First-principles data

| Compound | Symmetry | System | lab value | Method | Remark | Computed widest gap near the Fermi level [eV] | Computed gap between filled and empty levels [eV] |
|---|---|---|---|---|---|---|---|
| GaAl2As3 | Pm | - | - | HSE06 hybrid DFT | - | 2.090 | 2.090 |
| SnGe6 | P-1 | Al substituting for Sn, 1 in 4 | - | HSE06 hybrid DFT | - | 0.223 | 0.000 |
| monoclinic CaSnO3 | P2_1/c, No. 14 | neutral vacant O site (next to 2 Ca and 2 Sn), 40-atom cell | undoped CaSnO3 (Pnma): band gap = 4.4 eV (powder, diffuse reflectance) | DD-r²SCANH | - | 3.633 | 3.633 |
| triclinic KAgCdSe2 | P-1, No. 2 | Li on the Ag site (site 2 of 2), 1 in 6 | - | PBE0 | - | 3.292 | 3.292 |
| M'-YTaO4 | P2/c | - | band gap = 5.1 eV (powder, absorption edge and luminescence excitation) | HSE06 hybrid DFT | - | 5.662 | 5.662 |
| MgCdZnSe3 | Imm2 | Fe substituting for Zn, 1 in 5 | - | DSH | doubtful: the step to a band edge, which was taken from another method's bands, may not hold here | 2.933 | 2.933 |
| triclinic MgCd5HgTe7 | P1, No. 1 | neutral Hg antisite on the Cd site (site 2 of 5), 28-atom cell | - | HISS | - | 1.645 | 1.645 |
| tetragonal PbTiO3 | - | - | - | DD-r²SCANH | - | 3.439 | 3.439 |